First-principles data

compound, symmetry, system, theory, remark, result, expt.
C10H12O8, #2, -, r2SCAN+D3(BJ), doubtful, CBM effective mass 5.70 m_e, -
Bi1 Cu1 O8 W2, #1, P = 5 GPa, DFT-PBEsol, doubtful, CBM effective mass 1.39 m_e, -
RbNa5As2, Immm, -, DFT-r2SCAN, doubtful: the gap is so narrow that the bands may be inverted, CBM effective mass 0.08 m_e, -
Al1 K1 Se2, #122, P = 8 GPa, DFT-PBEsol, -, mean atomic volume 22.6 Å³/atom, -
Au2 Ga1 Sn2, #36, "uniaxial strain ∥ [010]: +2.4%, transverse dimensions constant", DFT-HSE06, -, computed Eg 0.00 eV, -
Cd4 Po2 S1 Se1, #42, -, DFT-r2SCAN, -, mean atomic volume 32.4 Å³/atom, -
Se7 Sr3 Zr2, #139, -, DFT-PBEsol, -, computed Eg 0.00 eV, -
As1 In1 S2, #12, -, DFT-PBEsol, -, CBM effective mass 0.20 m_e, -
inverse Heusler Fe2CoSi, F-43m, -, HSE12s, "doubtful: the cells may be in different spin or electronic states, so their differences needn't come from the stated change", net magnetic moment μ 1.69 μB/atom, saturation moment per atom 1.248 μB (inverse Heusler Xa (Hg2CuTi type))
HfRhIn5, P4/mmm, -, DFT-PBEsol, -, density ρ 9.606 g/cm³; average nearest-neighbor distance ⟨dNN⟩ 2.823 Å; unit-cell parameter a 4.539 Å; unit cell dimension c 7.179 Å; mean distance d_avg of the 14 nearest atoms from the Hf site 3.196 Å, -
ordered AlP0.5As0.5, #115, in the Ga2PAs lattice, CHGNet 0.3.0 (machine-learned potential), without LO-TO splitting, highest phonon wavenumber at q = 0 (without LO–TO splitting) 322 1/cm, -
layered perovskite Sr2VO4, -, +0.75% (001) biaxial strain, DFT-HSE06, -, computed Eg 0.00 eV, "Sr2VO4 (I4/mmm): band gap 0.2 eV (film, optical conductivity)"
Cd1 Ni1 Pt4, #123, -, MACE-MPA-0 (machine-learned potential), -, "stiffness matrix element C44 82.43 GPa; Voigt-Reuss-Hill Poisson ratio ν_VRH 0.351; speed of sound (longitudinal, polycrystalline) 4.129 km s⁻¹; transverse acoustic velocity vT in polycrystalline form 1.981 km s⁻¹; Debye characteristic temperature from elastic data 266.0 K", -
Fe1 Ir2 Nb3 Ti6, #65, -, mBEEF, doubtful: it includes the strain energy of another functional's geometry, E_f -0.40 eV per atom, -
In1 Sr2, #189, -, DFT-PBEsol, -, VRH shear modulus G 9.81 GPa; Hill-averaged Young's modulus 25.73 GPa; stiffness matrix element C11 36.53 GPa; stiffness matrix element C12 16.35 GPa; stiffness matrix element C13 19.67 GPa; stiffness matrix element C33 23.76 GPa, -
As3 Sn1 Zn2, #8, -, DFT-HSE06, -, computed Eg 0.00 eV, -